Zn₂SnGeO₆ (R3) / HSE06@PBE / computed smallest direct gap 2.944 eV
Sc₃GaN₄ (R3̄m), (0001) in-plane biaxial strain of -1.2% / PBE / computed smallest direct gap 1.496 eV
lithium tetrabromogallate, free-standing 2D crystal / HSE06 / computed smallest direct gap 3.331 eV
cadmium metasilicate (R3̄c) / HSE06@PBE / computed smallest direct gap 4.115 eV; vs observed: CdSiO3 (P21/c): band gap 5.1 eV (powder, 10 K, synchrotron UV-VUV luminescence excitation edge)
HfSiC₂ (P3m1), +1.5% shear deformation between [11̄00] and [0001] / HSE06@PBE / computed smallest direct gap 1.986 eV
SnSi₄ (Cm), under biaxial strain of +2.4% in the (001) plane, other dimensions fixed / HSEsol / computed smallest direct gap 0.679 eV
magnesium monoxide (Fm3̄m) / PBEsol / computed smallest direct gap 4.651 eV; vs observed: band gap 7.83 eV (rock salt)
Ba2CaHf3O9 (Cmmm) / HSE06 / computed smallest direct gap 5.443 eV
MgCdZn₂O₄ (Pm) / HSE06@PBE / computed smallest direct gap 2.251 eV
La2YSc3O9 (P3m1) / HSE06 / computed smallest direct gap 4.701 eV
Pb₂BiTaO₆ (Pmm2) / rev-vdW-DF2 / computed smallest direct gap 1.607 eV
Sr₂H₂ClBr (P4mm) / HSE06@PBE / computed smallest direct gap 5.053 eV
LiGeTaO₅ (C2/c), uniaxial strain ∥ [010]: -1.2% / HSE06@PBE / computed smallest direct gap 5.770 eV
Ag₂In₂GeS₆ (Cc), +2.25% shear deformation between [010] and [001] / PBEsol / computed smallest direct gap 0.732 eV; vs observed: unstrained Ag2In2GeS6 (Cc): optical gap 2.0 eV (single crystal, 200 K)
GaAl₃B₂N₆ (P3m1) / HSE06@PBE / computed smallest direct gap 4.879 eV
ScInN2 (C2/m), -2.25% biaxial strain in the (001) plane / r2SCANh / computed smallest direct gap 2.697 eV
antimony(III) selenide, free-standing 2D crystal / HSE06@PBE / computed smallest direct gap 1.298 eV
GaAl₃O₆ (R3̄), +3% [0001] uniaxial strain, lateral dimensions fixed / PBE0@PBE / computed smallest direct gap 6.825 eV; vs observed: GaAl3O6 (alloy, R-3c): band gap 7.88 eV (film, XPS energy-loss onset)
HfPtS2Se2 (P3m1), -1% uniaxial strain along [1-100] / PBE0@PBE / computed smallest direct gap 2.772 eV
Al₂AsSb (Pmn2₁) / LDA / computed smallest direct gap 0.927 eV
CuAu-type InGaP₂ / r2SCAN / computed smallest direct gap 1.441 eV; vs observed: Ga0.5In0.5P (alloy, F-43m): band gap 1.9 eV (298 K, direct, disordered, lattice-matched to GaAs, spectroscopic ellipsometry)
potassium iodide (Cmcm) / r2SCAN+rVV10 / computed smallest direct gap 4.369 eV; vs observed: KI (rocksalt, Fm-3m): band gap 6.3 eV (80 K, direct, Γ15(3/2)-Γ1 interband threshold, optical absorption)
SnGeO₄ (Cmmm), P = 2.5 GPa / HSE06@PBE / computed smallest direct gap 2.946 eV
ZnSn₂O₃, free-standing 2D crystal / HSE06 / computed smallest direct gap 3.108 eV
hafnium(IV) silicate (F4̄3m), (001) in-plane biaxial strain of -0.8% / HSE06@PBE / computed smallest direct gap 6.371 eV
β-trisilicon tetranitride (P6₃/m), P = 16 GPa / HSE06@PBE / computed smallest direct gap 6.249 eV; vs observed: Si3N4 (γ, spinel, Fd-3m) at ambient pressure: band gap 5.05 eV (direct)
lead zirconate titanate 50/50 (R3m) / PBE / computed smallest direct gap 2.749 eV
Hf2Zr3O10 (I4/mmm), -1.5% biaxial strain in the (001) plane / r2SCAN / computed smallest direct gap 3.972 eV
CSi₂N₄ (P2₁/m), uniaxial strain ∥ [010]: +1% / HSE06@PBE / computed smallest direct gap 3.776 eV
silicon(IV) selenide (Ibam), uniaxial strain ∥ [001]: -3.6% / HSE03 / computed smallest direct gap 2.454 eV
KBiHf₂O₆ (Amm2) / HSE06@PBE / computed smallest direct gap 5.234 eV
wurtzite cadmium(II) telluride / r2SCAN+rVV10 / computed smallest direct gap 1.210 eV; vs observed: CdTe (P63mc): band gap 1.47 eV (film, UV-Vis absorption)